DFT results

- thulium cobalt carbide (TmCo2C) [#180]: PBE mean atomic volume 12 A^3/atom
- hafnium titanium tin oxide (Hf2TiSnO8) [#3]: SevenNet-0 (machine-learned potential) mean atomic volume 12 A^3/atom
- GaN [Fmm2], at 1.5 GPa: rVV10 mean atomic volume 14 A^3/atom [expt.: GaN (P63mc) at ambient pressure: volume 11.52 Å³/atom (diffraction)]
- TaW2MoSe8 [Pmm2], -1% biaxial strain in the (010) plane: PBE+D3(BJ) mean atomic volume 20 A^3/atom
- zirconium niobium titanium silicide (ZrNbTi2Si4) [#47]: PBEsol mean atomic volume 15 A^3/atom
- zirconium titanate [#119], (001) in-plane biaxial strain of +2%: r²SCAN mean atomic volume 13 A^3/atom
- tantalum niobium nitride (Ta2Nb3N5) [#8], (001) in-plane biaxial strain of -2%: PBE mean atomic volume 11 A^3/atom
- Sb2SeTe2 [#160]: PET-OMat-S+D3(BJ) (machine-learned potential) mean atomic volume 30 A^3/atom [expt.: Sb2SeTe2 (R-3m): volume 30.32 Å³/atom (302 K, diffraction)]
- SbB5N6 [#38]: GFN1-xTB (tight binding) mean atomic volume 10 A^3/atom
- In3BN4 [#156]: PBEsol mean atomic volume 13 A^3/atom
- scandium gallium nitride (Sc2GaN3) [#187], ordering with P3m1 symmetry, 33% of pairs unlike: PBEsol mean atomic volume 12 A^3/atom
- RbSrLaTeO6 [#216], under an applied pressure of 3 GPa: PBE mean atomic volume 16 A^3/atom
- yttrium indium fluoride (YInF6) [#123], (110) in-plane biaxial strain of +1.5%: r²SCAN+SOC mean atomic volume 19 A^3/atom
- SnSi4C2Ge3 [#8], -2% uniaxial deformation along [001]: PBE mean atomic volume 17 A^3/atom
- iridium platinum nickel silicide (Ir2PtNiSi4) [#6]: SevenNet-0 (machine-learned potential) mean atomic volume 14 A^3/atom
- NbMoRuAu [F-43m], at 2 GPa: PBEsol mean atomic volume 16 A^3/atom
- SnGeSi6 [P-42m], at 3 GPa: LDA mean atomic volume 21 A^3/atom
- yttrium nickel aluminum sulfide (Y3NiAlS7) [#173], (0001) in-plane biaxial strain of -1%: PET-OMat-S (machine-learned potential) (remark: not the ground state) mean atomic volume 20 A^3/atom
- NaSb2NbO6 [P4mm], at 2 GPa: MACE-MPA-0+D3(BJ) (machine-learned potential) mean atomic volume 14 A^3/atom
- Lu6AuCd intermetallic [#200], under an applied pressure of 4 GPa: PBE mean atomic volume 24 A^3/atom
- yttrium orthoniobate [#14]: MACE-MPA-0 (machine-learned potential) mean atomic volume 14 A^3/atom [expt.: YNbO4 (C2/c): volume 12.22 Å³/atom (diffraction)]
- BiAuPdSn intermetallic [#156]: PBEsol mean atomic volume 22 A^3/atom
- As2Se3 [C2/m], +3% biaxial strain in the (100) plane: PBE+D3(BJ) mean atomic volume 24 A^3/atom [expt.: unstrained As2Se3 (C2/m): volume 23.13 Å³/atom (diffraction)]
- indium aluminum nitride (InAlN2) [#156], ordering with P3m1 symmetry, 12% of pairs unlike: PET-OMat-S (machine-learned potential) mean atomic volume 13 A^3/atom